ordered CdS0.8Te0.2 (No. 160)
functional: PBEsol
lowest optical phonon at the zone centre (negative if imaginary): 21.65 cm⁻¹

CHf3N2 (No. 182), point defect Se_N (site 1 of 2), 8.33% Se substitution
functional: r2SCAN
lattice constant a: 5.539 Å
lattice constant c: 5.531 Å
mean distance from the doped site to its 6 nearest neighbours: 2.492 Å
change in volume per atom: 3.521 %

HgGeSe2 (Pmn21)
functional: LAK
remark: doubtful: the k-points may have missed a band edge, or a crossing of bands
electron effective mass: 0.21 electron masses

L11 CuPt(11-20) surface (No. 166), 5.5 Å slab
functional: EAM (force field)
surface energy: 2.6 J/m²

PtNiGe2 (P21/c), (010) surface, 14.8 Å film
functional: PBE
density of states within about 0.2 eV of the Fermi level: 0.390 states/eV per atom

Ge2HfN4 (No. 9), point defect C_N (site 4 of 4), 1 of 16 replaced
functional: r²SCAN+rVV10
remark: doubtful: it includes the strain energy of another functional's geometry
substitution energy: 2.4 eV

sinoite (disilicon dinitride oxide), (1 1 0) slab, 9.4 Å slab
functional: HSE06
calculated smallest direct gap: 5.359 eV

ScNbO4 (I41/a)
functional: PBE
calculated band gap: 3.4 eV
experiment: ScNbO4 (monoclinic wolframite-type, P2/c): band gap 4.8 eV (powder, UV-vis diffuse reflectance)

ordered Hf0.8Ti0.2N (No. 139)
functional: PBEsol
elastic constant C33: 593.9 GPa
elastic constant C44: 134.9 GPa
Poisson's ratio (Hill average): 0.241
longitudinal speed of sound in a polycrystal: 6.438 km/s
transverse speed of sound in a polycrystal: 3.762 km/s
elastic Debye temperature: 557.5 K

AgCl2Li(10-10) surface (No. 166), 6.4 Å slab
functional: HSE03
electron affinity: 4.3 eV

monoclinic hafnium dioxide (No. 14)
functional: SevenNet-l3i5 (machine-learned potential)
volume: 12 Å³ per atom
experiment: volume 11.53 Å³/atom (diffraction)

InGa2AlO6 (Cm)
functional: RPBE
calculated band gap: 2.1 eV

Ag2CsI3 (No. 63)
functional: HSE06
calculated band gap: 3.4 eV

Co3Ge2Ni (No. 6)
functional: MACE-MPA-0 (machine-learned potential)
formation energy: -0.2 eV per atom

MoReSe4 (No. 51), atomically thin sheet, 1 monolayer
functional: PBE
density of states within about 0.2 eV of the Fermi level: 0.423 states/eV per atom

InAl2AsSb2 (P3m1), (11-20) surface, 6.6 Å film
functional: r2SCAN
ionization energy: 5.2 eV

AlZr (P-6m2), (11-20) surface, 9.2 Å film
functional: optB86b-vdW
density of states within about 0.2 eV of the Fermi level: 0.808 states/eV per atom

TiCrC2 (R-3m), (10-10) surface, 4.3 Å film
functional: PBE
remark: doubtful
mean distance to the nearest neighbour: 1.933 Å
distance between the film's outermost nuclei: 3.789 Å
shortest distance between two atoms: 1.833 Å

Mo4GaS8 (F-43m)
functional: PBEsol
largest spin moment on one atom: 0.085 μB

Al5Ni (No. 10)
functional: WC
density of states within about 0.4 eV of the Fermi level: 0.369 states/eV per atom

ordered GaSe0.5S0.5 (No. 164), atomically thin sheet, 3-layer slab
functional: PBE+D3(BJ)
remark: doubtful
electron affinity: 4.2 eV

B3V2(0 0 1) surface (No. 63), 10.4 Å slab
functional: r2SCAN
remark: doubtful: it includes the strain energy of another functional's geometry
surface energy: 3.7 J/m²

alpha-potassium hydrogen fluoride
functional: PBEsol
static dielectric constant: 6

ordered Mg0.4Cd0.4Hg0.2Te0.2Se0.8 (No. 5)
functional: r2SCAN
density: 5.218 g/cm³
mean distance to the nearest neighbour: 2.622 Å
lattice constant a: 13.71 Å
lattice constant b: 6.163 Å
lattice constant c: 9.728 Å
β of the conventional cell: 134.7 °

Cd2SSe (P3m1), (11-20) surface, 6.3 Å film
functional: LDA
electron affinity: 4.2 eV

GaAl2, (001) film, about 9 Å thick ({111} on the underlying cubic axes)
functional: LDA
density of states within about 0.2 eV of the Fermi level: 0.431 states/eV per atom

Li2SiO3 (Cmc21)
functional: PBE
calculated band gap: 5.5 eV

zinc-blende gallium mononitride (No. 216), point defect Si_Ga, 1 of 16 replaced
functional: PET-OMat-S (machine-learned potential)
substitution energy: -1.1 eV

ScAl3C3 (P63/mmc)
functional: PBEsol
lattice constant a: 3.345 Å
lattice constant c: 16.64 Å
experiment: a = 3.355, c = 16.776 Å (diffraction)

LuNaO2 (No. 141), point defect Pb_Na, 1 of 8 replaced
functional: r2SCAN
net spin moment of the cell: 1 μB
largest spin moment on one atom: 0.279 μB

HfS4V (No. 12)
functional: PBE
remark: doubtful: it includes the strain energy of another functional's geometry
formation energy: -1.2 eV per atom

CGe2Si3 (No. 119), point defect P_C, 1 of 5 replaced
functional: PBEsol
density of states within about 0.4 eV of the Fermi level: 0.157 states/eV per atom